First-principles data

titania-II (Pbcn), point defect Ag_Ti, 25% Ag-doped by HSE06 hybrid DFT → calculated width of the largest electronic gap close to EF 1.774 eV, calculated energy of the lowest unoccupied state relative to the highest occupied state 0.624 eV, total magnetization of the cell 0.998 Bohr magnetons, largest local magnetic moment (spin contribution) 0.317 Bohr magnetons; vs expt.: TiO2 (Pbcn): band gap = 3.18 eV (powder, nanostructure, valence-loss EELS and UV-VIS diffuse reflectance)
tetragonal strontium oxyorthosilicate (Sr3SiO5) (I4/mcm), point defect Pb_Sr (10-fold site), 1-in-12 replacement by TASK → calculated width of the largest electronic gap close to EF 4.917 eV, calculated energy of the lowest unoccupied state relative to the highest occupied state 4.917 eV
monoclinic CoMgF5 (C2/c), neutral point defect V_F (site 3 of 3), periodic cell with 28 atoms by HSE06 hybrid DFT (remark: not the ground state; doubtful) → calculated width of the largest electronic gap close to EF 0.969 eV
rhombohedral La2TeH4 (R-3m), point defect P_Te, 25% P-doped by HSE06 hybrid DFT (remark: doubtful: the cells may be in different spin or electronic states, so their differences needn't come from the stated change) → calculated width of the largest electronic gap close to EF 1.924 eV, calculated energy of the lowest unoccupied state relative to the highest occupied state 0.000 eV
HgGeF6 (R-3), O substituting for F, 1 in 24 by r²SCANh → calculated width of the largest electronic gap close to EF 3.052 eV, calculated energy of the lowest unoccupied state relative to the highest occupied state 3.052 eV, total magnetization of the cell 1 Bohr magnetons, largest local magnetic moment (spin contribution) 0.859 Bohr magnetons
rhombohedral CoBaF6 (R-3m) by HISS → calculated width of the largest electronic gap close to EF 3.558 eV, calculated energy of the lowest unoccupied state relative to the highest occupied state 3.558 eV, largest local magnetic moment (spin contribution) 3.685 Bohr magnetons
c-trihafnium tetranitride, point defect La_Hf, 1-in-12 replacement by LAK → calculated width of the largest electronic gap close to EF 1.559 eV, calculated energy of the lowest unoccupied state relative to the highest occupied state 0.000 eV; vs expt.: undoped Hf3N4 (cubic (c-Hf3N4), I-43d): band gap = 1.8 eV
Ga8TeSe5S2 (P1), P substituting for S (site 1 of 2), 1 in 4 by B1WC → calculated width of the largest electronic gap close to EF 0.912 eV, calculated energy of the lowest unoccupied state relative to the highest occupied state 0.000 eV
orthorhombic PtKRbTe2 (Imm2), point defect Na_Rb, 1-in-8 replacement by GW (G0W0 from r²SCAN) → calculated width of the largest electronic gap close to EF 1.734 eV, calculated energy of the lowest unoccupied state relative to the highest occupied state 1.734 eV
tetragonal MgRbH2F (P4/mmm), neutral point defect Mg_i, periodic cell with 40 atoms by HSE06 hybrid DFT → calculated width of the largest electronic gap close to EF 2.441 eV, calculated energy of the lowest unoccupied state relative to the highest occupied state 1.542 eV
triclinic Al2Ga5As2Sb5 (P1) by TASK → calculated width of the largest electronic gap close to EF 0.859 eV, calculated energy of the lowest unoccupied state relative to the highest occupied state 0.859 eV
orthorhombic magnesium orthogermanate (Mg2GeO4) (Pbam) by M05 → calculated width of the largest electronic gap close to EF 6.577 eV, calculated energy of the lowest unoccupied state relative to the highest occupied state 6.577 eV; vs expt.: Mg2GeO4 (spinel, Fd-3m): optical gap = 5.1 eV (film, spectroscopic ellipsometry)
MgHg3Zn2Te6 (P3m1), neutral Te-on-Hg antisite (site 3 of 3), 36-atom cell by r2SCAN meta-GGA → calculated width of the largest electronic gap close to EF 0.446 eV, calculated energy of the lowest unoccupied state relative to the highest occupied state 0.446 eV
rhombohedral FeTlF6 (R-3) by HSE06 hybrid DFT → calculated width of the largest electronic gap close to EF 4.145 eV, calculated energy of the lowest unoccupied state relative to the highest occupied state 4.145 eV, largest local magnetic moment (spin contribution) 4.357 Bohr magnetons
rhombohedral TaLi7O6 (R3) by HISS → calculated width of the largest electronic gap close to EF 6.972 eV, calculated energy of the lowest unoccupied state relative to the highest occupied state 6.972 eV
3R-silver indium oxide by MS-B86bl → calculated width of the largest electronic gap close to EF 0.400 eV, calculated energy of the lowest unoccupied state relative to the highest occupied state 0.400 eV; vs expt.: band gap = 1.9 eV (α, delafossite)